Within HSE06, As_Se (site 2 of 9) in a sheet of HfSn4SSe9 (1 in every 18 substituted) is found to have a calculated widest gap in the density of states around EF of 0.294 eV and a calculated occupied-unoccupied gap of 0.000 eV. An ultrathin sheet of BSe (boron monoselenide) was studied in HSEsol, where its calculated widest gap in the density of states around EF equals 3.786 eV and its calculated occupied-unoccupied gap equals 3.786 eV. Within optB86b-vdW, ordered Ga0.5Al0.5P0.875As0.125 (space group R3m) is found to have a calculated widest gap in the density of states around EF of 1.126 eV and a calculated occupied-unoccupied gap of 1.126 eV. As measured, Sr3NBi (Pm-3m) has an optical gap of 0.89 eV (at an unstated temperature, by diffuse reflectance, on a powder). Within DD-r2SCANH, As_N in cubic antiperovskite Sr3NBi (1 in every 7 substituted) is found to have a calculated widest gap in the density of states around EF of 1.099 eV and a calculated occupied-unoccupied gap of 1.099 eV. PbCdSn2Se4 (space group P-1) was studied in HSE06, where its calculated widest gap in the density of states around EF equals 0.781 eV and its calculated occupied-unoccupied gap equals 0.781 eV. Zn_Hg in HHgOF (space group P212121) (1 in every 8 substituted) was studied in r2SCAN+D3(BJ), where its calculated widest gap in the density of states around EF equals 1.677 eV and its calculated occupied-unoccupied gap equals 1.677 eV. Within HSE06, Na2LaBiTe4 (space group P2/m) is found to have a calculated widest gap in the density of states around EF of 1.823 eV and a calculated occupied-unoccupied gap of 1.823 eV. Within r2SCAN-L, RbMnO6I (space group P312) is found to have a calculated widest gap in the density of states around EF of 1.368 eV and a calculated occupied-unoccupied gap of 1.368 eV. Within DD-r2SCANH, Se substituting for I in MgH4O2I2 (space group C2/m) (1 in 6) (remark: doubtful) is found to have a calculated widest gap in the density of states around EF of 3.561 eV. Within RS-DDH, neutral V_Bi in MoBiF6 (space group R-3) (supercell of 32 atoms) (remark: doubtful) is found to have a calculated widest gap in the density of states around EF of 3.580 eV. Within HSE12s, K2Te3 (dipotassium tritelluride) (space group Pnma) is found to have a calculated widest gap in the density of states around EF of 1.285 eV and a calculated occupied-unoccupied gap of 1.285 eV. Bi substituting for S in Al4TeSe2S (space group P3m1) (1 in 4) was studied in r2SCAN+rVV10, where its calculated widest gap in the density of states around EF equals 0.657 eV and its calculated occupied-unoccupied gap equals 0.000 eV. Within HSE06, Sb_Ge in HfGe2SiO8 (space group C2/m) (1 in every 4 substituted) is found to have a calculated widest gap in the density of states around EF of 2.724 eV and a calculated occupied-unoccupied gap of 0.000 eV. Within HSE06, neutral Li_i in RbAsO2 (rubidium metaarsenite) (space group Pbcm) (supercell of 32 atoms) is found to have a calculated widest gap in the density of states around EF of 3.557 eV, a calculated occupied-unoccupied gap of 0.864 eV, a total spin magnetic moment of the cell of 1 μB and a maximum site-projected spin moment of 0.152 μB. Within GW (G0W0@r2SCAN), Mg4CdZnO6 (space group C2/m) is found to have a calculated widest gap in the density of states around EF of 4.646 eV and a calculated occupied-unoccupied gap of 4.646 eV. Measurements on undoped La2CuSbS5 (Ima2) find a band gap of 2.06 eV. Bi_Sb in La2CuSbS5 (space group Ima2) (1 in every 4 substituted) was studied in HSE06, where its calculated widest gap in the density of states around EF equals 2.371 eV and its calculated occupied-unoccupied gap equals 2.371 eV.